Computed values

crystal & space group & case & measured & functional & remark & result \\
\hline
wurtzite GaAs & - & biaxially strained by +0.75% in the (0001) plane & - & PBEsol & - & ε$_{zz}$ (z normal to the (0001) plane) -0.306 % \\
trigonal ZrW$_{2}$N$_{3}$ & P-3m1, trigonal & - & - & PET-OMAD-S (machine-learned potential) & - & Hill shear modulus 90.66 GPa; Hill-averaged Young's modulus 249.7 GPa; elastic stiffness coefficient c$_{11}$ 451.2 GPa; elastic stiffness coefficient c$_{12}$ 249.2 GPa; elastic stiffness coefficient c$_{13}$ 309.4 GPa; elastic stiffness coefficient c$_{33}$ 404.7 GPa \\
tetragonal BaHg$_{2}$As$_{2}$ & I4/mmm, tetragonal & uniaxial strain ∥ [110]: +2.4% & - & LAK & - & electronic DOS in a window of about ±0.2 eV centered on the Fermi energy 0.326 states/eV per atom \\
PbO & - & sheet & - & HSE06@PBE & - & calculated E$_{g}$ (direct) 3.545 eV \\
HgSbO2 & R-3m & - & - & PBE & doubtful & formation energy per atom -0.7 eV atom⁻¹ \\
ZrTiMn & Imma & - & - & PBE & - & formation energy per atom -0.1 eV atom⁻¹ \\
monoclinic HfTiB$_{2}$ & P2$_{1}$/m, monoclinic & biaxially strained by +1% in the (001) plane, cell otherwise fixed & - & LDA & - & electronic DOS in a window of about ±0.2 eV centered on the Fermi energy 0.520 states/eV per atom; E$_{strained}$ − E$_{unstrained}$ 3.861 meV/atom; average in-plane normal stress (+ tensile, − compressive) 5.269 GPa \\
HfMoC & P3m1 & - & - & PBEsol & - & ρλ figure of merit for basal-plane transport 17.30 10⁻¹⁶ Ω m²; ρλ figure of merit for c-axis transport 21.02 10⁻¹⁶ Ω m² \\
tetragonal ScInAl$_{2}$N$_{4}$ & I-4, tetragonal & - & - & PET-OMAD-S (machine-learned potential) & - & volume 12 Å^3/atom \\
cubic HfO2 & Fm-3m & - & HfO2 (PbCl2 type, Pnma): bulk modulus = 340 GPa & SevenNet-l3i5+D3(BJ) (machine-learned potential) & - & compression modulus 259 GPa \\
rhombohedral Ga$_{2}$Al$_{2}$NAs$_{3}$ & R3m, rhombohedral & - & - & PBE & - & volume 21 Å^3/atom \\
vacancy-ordered double perovskite Cs$_{2}$SnCl$_{6}$ & - & - & volume = 30.97 Å³/atom (diffraction) & PBEsol+D3 & - & volume 29 Å^3/atom \\
tetragonal Sr$_{2}$HfMnO$_{6}$ & I4/m, tetragonal & - & - & PET-OMat-S (machine-learned potential) & - & compression modulus 161 GPa \\
PbHfO3 & P4mm & - & - & PBE & - & formation energy per atom -2.6 eV atom⁻¹ \\
rhombohedral InAgBr$_{2}$ & R3m, rhombohedral & - & - & PET-MAD-S 1.6 (machine-learned potential) & - & volume 38 Å^3/atom \\
monoclinic RuO$_{4}$ & C2/c, monoclinic & under 2 GPa pressure & - & rev-vdW-DF2 & doubtful & hole effective mass m$_{h}$* harmonically averaged over directions 2.094 m0 \\
monoclinic NiSbSe$_{4}$ & P2/m, monoclinic & - & - & PBEsol & - & shortest center-to-vertex distance in the Ni coordination polyhedron 2.419 Å; distance from nickel to the furthest atom in its first coordination sphere 2.474 Å \\
hexagonal Tm$_{3}$Ni$_{13}$B$_{2}$ & P6/mmm, hexagonal & - & - & PBE & - & formation energy per atom -0.5 eV atom⁻¹ \\
orthorhombic Pt$_{2}$Pd$_{4}$GeSi$_{2}$ & Amm2, orthorhombic & uniaxial strain ∥ [001]: -1.6% & - & SevenNet-l3i5 (machine-learned potential) & - & volume 15 Å^3/atom \\
tetragonal KNiPS$_{4}$ & P4$_{2}$/mnm, tetragonal & biaxially strained by +2% in the (001) plane & - & PBEsol & - & effective mass of electrons 1.20 m0 \\
β-Si$_{3}$N$_{4}$ & - & under 5 GPa pressure & Si3N4 (amorphous): electron mass = 0.5 m_e (film, approximate value) & WC & - & effective mass of electrons 0.50 m0 \\
trigonal W$_{2}$SeTe$_{3}$ & P3m1, trigonal & biaxially strained by +3.6% in the (0001) plane, cell otherwise fixed & - & MS2 & - & calculated E$_{g}$ (direct) 0.491 eV \\
tetragonal Al$_{3}$AsSb$_{2}$ & I-4m2, tetragonal & - & - & PET-OMAD-S (machine-learned potential) & - & lowest ω$_{opt}$(Γ) (< 0 if imaginary) 60.79 cm⁻¹ \\
cubic Ru$_{2}$FeTa & Fm-3m, cubic & - & - & r2SCAN & - & volume 15 Å^3/atom \\
monoclinic HfNb$_{2}$TiO$_{8}$ & Pm, monoclinic & uniaxial strain ∥ [100]: +2.4% & - & LDA & - & electronic DOS in a window of about ±0.4 eV centered on the Fermi energy 0.433 states/eV per atom \\
trigonal ReMoS$_{2}$Te$_{2}$ & P3m1, trigonal & biaxially strained by -2% in the (0001) plane & - & PBE+D3(BJ) & - & volume 19 Å^3/atom \\
MnP-type NiSi & Pnma & +2.4% uniaxial strain along [001], other dimensions held & - & LDA & - & electronic DOS in a window of about ±0.2 eV centered on the Fermi energy 0.275 states/eV per atom; E$_{strained}$ − E$_{unstrained}$ 4.984 meV/atom; uniaxial stress (tension positive) 5.720 GPa \\
tetragonal GeO$_{2}$ & I4$_{1}$/amd, tetragonal & - & GeO2 (P42/mnm): volume = 9.23 Å³/atom (diffraction) & PBE+D3(BJ) & - & volume 11 Å^3/atom \\
hexagonal Pd$_{4}$GeSi & P-6m2, hexagonal & - & - & LDA & - & electronic DOS in a window of about ±0.2 eV centered on the Fermi energy 0.478 states/eV per atom \\
monoclinic TiVO$_{4}$ & Cm, monoclinic & - & - & LDA & - & highest spin moment of any atom 0.954 Bohr magnetons \\
orthorhombic Ta$_{2}$O$_{5}$ & Pbam, orthorhombic & - & - & r2SCAN & doubtful: it includes the strain energy of another functional's geometry & relative total energy (C2/m phase taken as zero) -40.54 meV/atom \\
4H-SiC & - & biaxially strained by -1% in the (0001) plane & - & Tersoff (force field) & - & E$_{strained}$ − E$_{unstrained}$ 3.920 meV/atom; average in-plane normal stress (+ tensile, − compressive) -6.347 GPa \\